DFT results

According to PET-OMAD-S (machine-learned potential), YZnIn2 in P4/nmm has a bulk modulus B_0 of 58 GPa. According to DFT (PBEsol), HgMg2ZnTe4 in Pmm2 has a bulk modulus B_0 of 41 GPa. According to PET-OMat-S (machine-learned potential), K3SeF in Pm-3m (constrained to the K3TeF lattice) has a bulk modulus B_0 of 15 GPa. At the SevenNet-l3i5 (machine-learned potential) level, AgSbTe2 in Cmmm shows a bulk modulus B_0 of 42 GPa. As measured, AgSbTe2 (rocksalt (B1), disordered Ag/Sb, Fm-3m) has a bulk modulus of 45 GPa (powder, 300 K, high-pressure X-ray diffraction). According to r2SCAN+D3(BJ), AuPS2 in Pm has a bulk modulus B_0 of 32 GPa. At the MACE-MPA-0 (machine-learned potential) level, MgPbSnTe3 in P3m1 shows a bulk modulus B_0 of 40 GPa. According to PET-OMAD-S (machine-learned potential), AuPbAs in P2_13 has a bulk modulus B_0 of 74 GPa. At the hybrid DFT (HSE06) level, CsAcTe2 in P6_3/mmc shows a bulk modulus B_0 of 23 GPa. According to DFT (PBEsol), Ba2CdF6 in I4/mmm (constrained to the Ba2MgF6 lattice) has a bulk modulus B_0 of 98 GPa. At the PET-OMat-S (machine-learned potential) level, ordered InSn0.5Ge0.5S2 in P2/m shows a bulk modulus B_0 of 57 GPa. At the DFT (r2SCAN) level, ScTi2As in Cmcm (constrained to the ScZr2As lattice) shows a bulk modulus B_0 of 53 GPa. At the DFT (PBEsol) level, ordered TiFeIrAl0.5Ga0.5 in P-4m2 shows a bulk modulus B_0 of 235 GPa. According to PET-OMat-S (machine-learned potential), NaRuFeP2 in F222 (F222 site ordering) has a bulk modulus B_0 of 88 GPa. At the DFT (PBEsol) level, MgZrPdHg in F-43m shows a bulk modulus B_0 of 117 GPa. At the DFT (PBEsol) level, Cs2LiSbCl6 in Fm-3m shows a bulk modulus B_0 of 23 GPa. At the PET-OMAD-S (machine-learned potential) level, Ti2InSi in P4/mmm (constrained to the Ti2InGa lattice) shows a bulk modulus B_0 of 102 GPa. At the DFT (PBEsol) level, Hf2RuGe2 in P4/mbm shows a bulk modulus B_0 of 177 GPa. At the vdW-DF2 level, In4AlP3Sb2 in I-4m2 shows a bulk modulus B_0 of 40 GPa. At the DFT (PBEsol) level, LaLuSb2 in P4/mmm shows a bulk modulus B_0 of 61 GPa. According to HSE12, VCu in Pm-3m (constrained to the VRu lattice) has a bulk modulus B_0 of 150 GPa. According to DFT (PBEsol), Y2PdMn3Ga4 in P-4m2 has a bulk modulus B_0 of 95 GPa. At the PET-OMAD-S (machine-learned potential) level, ZnIn4As4S in R3m shows a bulk modulus B_0 of 55 GPa. According to EAM (force field), CoPd2 in Pnma has a bulk modulus B_0 of 202 GPa. According to PET-OMat-S (machine-learned potential), Fe6BSi2 in P-62m has a bulk modulus B_0 of 189 GPa.